## Ni2GeSi (Pmc21), uniaxial strain ∥ [001]: +2%
PBE results
DOS near EF (about ±0.2 eV): 0.312 states/eV per atom
tension-positive uniaxial stress: 3.275 GPa

## SrGe2SiS5 (Cm)
PET-OMat-S (machine-learned potential) results
formation energy from the elements: -0.61 eV per atom

## Mg3CdCo2Te6 (Pm)
PBE results
magnetic moment: 0.44 μB/atom

## Y3AlO6 (Cm), under biaxial strain of +2.4% in the (001) plane
PBEsol results
strain energy per atom: 5.780 meV atom⁻¹
average in-plane normal stress (+ tensile, − compressive): 2.376 GPa

## CsCu2Cl3 (Cmcm), under biaxial strain of +1.5% in the (001) plane
PBEsol results
me*: 0.40 m_e

## anti-CdI2-type Ag2O
PBE results
density ρ: 8.741 g/cm3
average nearest-neighbor distance ⟨dNN⟩: 2.338 Å
lattice parameter a: 3.195 Å
lattice parameter c: 4.980 Å
⟨d⟩ from the Ag site to its 3 NNs: 2.338 Å
measured: a = 3.072, c = 4.941 Å (anti-CdI2 type, high-temperature/high-pressure form); Ag2O (cubic, Pn-3m): density 7.14 g/cm³ (289.65 K)

## Sc2H3P3O9 (P63/m)
CHGNet 0.3.0+D3(BJ) (machine-learned potential) results
cell volume per atom: 13.2 Å³ per atom
measured: volume 13.52 Å³/atom (293 K, diffraction)

## La2FeGaO6 (R-3)
r²SCANh results
remark: not the ground state
maximum local spin moment: 4.013 μ_B

## HgZnSTe (R3m), uniaxial strain ∥ [11-20]: +1%
Stillinger-Weber (force field) results
strain energy per atom: 0.488 meV atom⁻¹
tension-positive uniaxial stress: 0.592 GPa

## Ba2PbSn3O9 (P4/mmm), uniaxial strain ∥ [100]: +3%
HSE06@PBE results
calculated smallest valence-to-conduction band gap at the same k-point: 3.121 eV

## LiH (Fm-3m)
PBE results
cell volume per atom: 8.2 Å³ per atom
measured: volume 8.45 Å³/atom (diffraction)

## Mg3Cd5Te8 (Pm)
PET-MAD-S 1.6+D3(BJ) (machine-learned potential) results
softest optical mode frequency at q = 0 (negative if unstable): 28.47 1/cm

## HfTiO4 (R-3m)
PBE results
density ρ: 7.844 g/cm3
average nearest-neighbor distance ⟨dNN⟩: 2.114 Å
lattice parameter a: 3.538 Å
lattice parameter c: 17.01 Å
⟨d⟩ from the Ti site to its 8 NNs: 2.123 Å
measured: HfTiO4 (Pbcn): density 7.21 g/cm³

## α-GeTe (R3m), under biaxial strain of +1.5% in the (0001) plane
PBE results
calculated band-gap energy: 0.47 eV
measured: unstrained GeTe (distorted rock salt, R3m): band gap 0.6 eV

## GaP (P63/mmc)
LDA results
VRH shear modulus G: 19.35 GPa
Young's modulus (Voigt–Reuss–Hill average): 50.73 GPa
elastic stiffness coefficient c11: 205.6 GPa
elastic stiffness coefficient c12: 106.0 GPa
elastic stiffness coefficient c13: 3.81 GPa
measured: GaP (F-43m): shear modulus 56.5 GPa, Young's modulus 140 GPa

## Sr2InTaO6 (Fm-3m)
PBEsol results
me*: 0.36 m_e